First-principles data

Compound & Symmetry & System & Theory & Remark & Result & experimental value \\
\hline
HgKNaTe$_2$ & P$\bar{4}$m2 & - & PBE+D3(BJ) & - & volume per atom 37 Å³/atom & - \\
TiO2 & P21/c & on the lattice of ZrO2 & PW91+U & - & hole effective mass (harmonic mean over directions) 1.536 m0 & unstrained TiO2 (anatase, I41/amd): hole mass = 0.8 m_e \\
zinc-blende GaAs & F-43m & -0.75% biaxial strain in the (001) plane & GFN1-xTB (tight binding) & - & strain-induced change in total energy 0.702 meV atom⁻¹; mean in-plane normal stress in the tension-positive convention -0.628 GPa & - \\
CaSrPI & Pmm2 & 4.5 GPa & DFT (PBEsol) & doubtful & ⟨ε$_∞$⟩ 5.228 & - \\
In4TeSeS2 & - & 2D sheet & HSE06@PBE & - & calculated VBM–CBM gap 2.1 eV & - \\
MnBa$_3$Ge$_5$O$_{14}$ & P321 & - & PBE+U & - & net spin moment 0.2 μB/atom & - \\
MnGe3Se3Te & P4/mmm & - & DFT (PBE) & not the ground state & largest local magnetic moment (spin contribution) 4.293 μB & - \\
PdInSi & I4mm & - & DFT (PBEsol) & doubtful & average electron speed at the Fermi level 9.122 10⁵ m/s & - \\
Fe7Co & Immm & +0.5% biaxial strain in the (001) plane & DFT (PBEsol) & - & electronic density of states near the Fermi level (within about 0.2 eV) 0.837 states/eV per atom; degree of spin polarisation around E$_F$ 34.22 %; largest local magnetic moment (spin contribution) 2.503 μB; strain-induced change in total energy 0.678 meV atom⁻¹; mean in-plane normal stress in the tension-positive convention 1.946 GPa & - \\
tungsten & Im$\bar{3}$m & - & SevenNet-l3i5 (machine-learned potential) & - & polycrystalline longitudinal sound velocity 4.846 km s⁻¹; transverse wave speed c$_T$ in a polycrystalline solid 2.192 km s⁻¹; Debye temperature from elastic constants 290.8 K & longitudinal speed of sound = 5.22 km/s (polycrystal, 295 K), transverse speed of sound = 2.89 km/s (ultrasonic), Debye temperature = 400 K (calorimetric, low-temperature limit) \\
MoGeSi & I4mm & (001) in-plane biaxial strain of +2% & DFT (PBEsol) & doubtful & electronic density of states near the Fermi level (within about 0.2 eV) 0.117 states/eV per atom & - \\
WTaSi$_4$ & Cmmm & uniaxial [001] strain of -2.25% & DFT (PBEsol) & - & lowest Γ-point phonon frequency excluding acoustic modes (imaginary reported as negative) 144.5 1/cm & - \\
Ga$_2$CaP$_2$ & P6$_3$/mmc & - & CHGNet 0.3.0 (machine-learned potential) & - & lowest Γ-point phonon frequency excluding acoustic modes (imaginary reported as negative) 36.95 1/cm & - \\
Al$_3$GaSe$_4$ & I$\bar{4}$2m & - & MACE-MPA-0 (machine-learned potential) & - & heat of formation -0.4 eV/atom & - \\
Sn$_4$SSe$_3$ & Pmmm & fixed Ge$_4$SSe$_3$ cell & DFT (PBEsol) & - & avg. NN distance r$_{NN}$ 2.735 angstrom; average distance from the Sn site to its 6 nearest neighbors 2.754 angstrom & - \\
wurtzite copper(I) chloride & - & +1.6% strain along [1$\bar{1}$00], no Poisson relaxation & RPBE & - & electron band mass 0.25 m0 & unstrained CuCl (cubic (Td), F-43m): electron mass = 0.4 m_e (single crystal) \\
cobalt disilicide & P6/mmm & - & WC & - & electronic density of states near the Fermi level (within about 0.2 eV) 1.011 states/eV per atom & - \\
β-quartz silica & - & (0001) in-plane biaxial strain of -0.5% & DFT (PBEsol) & - & strain perpendicular to the (0001) plane 0.597 % & - \\
Fe3AlH & Pm-3m & - & DFT (PBEsol) & - & heat of formation -0.2 eV/atom & - \\
tantalum dioxychloride & P4/mmm & - & DFT (r2SCAN) & - & volume per atom 19 Å³/atom & - \\
SnSi$_3$ & R3m & - & PET-OMAD-S (machine-learned potential) & without LO-TO splitting & ω$_{max}$(Γ) 453 1/cm & - \\
ZnCdSSe & P3m1 & (0001) in-plane biaxial strain of -1.5% & PBEsol+D3(BJ)+U & - & calculated VBM–CBM gap 0.7 eV & Cd0.5Zn0.5S0.5Se0.5 (wurtzite, P63mc): band gap = 2.45 eV (film, 300 K, optical transmission) \\
MoNbTe$_4$ & - & 2D sheet & DFT (PBEsol) & doubtful: it includes the strain energy of another functional's geometry & heat of formation -0.3 eV/atom & - \\
aluminum arsenate & I$\bar{4}$ & (001) in-plane biaxial strain of +0.8% & DFT (PBEsol) & - & electron band mass 0.59 m0 & - \\
Ni$_4$GeSi$_3$ & R3 & - & DFT (LDA) & - & volume per atom 11 Å³/atom & - \\
CuCaP & P6$_3$/mmc & - & DFT (r2SCAN) & - & length of lattice vector a 4.014 angstrom; cell parameter along the c axis 7.903 angstrom; mass per unit volume 4.054 g/cm3; avg. NN distance r$_{NN}$ 2.560 angstrom; shortest Cu nearest-neighbour distance 2.317 angstrom; maximum first-shell Cu–neighbour separation r$_{max}$ 2.317 angstrom & a = 4.06, c = 7.811 Å (powder XRD) \\
AgAl3 & P4/mmm & - & DFT (PBEsol) & doubtful & average electron speed at the Fermi level 9.425 10⁵ m/s & - \\
RuNiGeSi & P21/m & +4.5% biaxial strain in the (010) plane, other dimensions held & PET-OMat-S (machine-learned potential) & - & strain-induced change in total energy 63.83 meV atom⁻¹; mean in-plane normal stress in the tension-positive convention 14.81 GPa & - \\
Hg$_2$PBr & R3m & (0001) in-plane biaxial strain of -1.5% & PBE+D4 & - & calculated VBM–CBM gap 0.0 eV & - \\
ScGe$_2$SbTe$_5$ & P3m1 & (0001) in-plane biaxial strain of -1.2% & DFT (LDA) & - & calculated VBM–CBM gap 0.2 eV & - \\
cadmium chloride & - & 2D sheet & SCAN & without LO-TO splitting & ω$_{max}$(Γ) 229 1/cm & - \\
Ga$_2$Se$_2$Te & R$\bar{3}$m & - & DFT (LDA) & - & volume per atom 22 Å³/atom & Ga2Se2Te (I41md): volume = 28.26 Å³/atom (diffraction) \\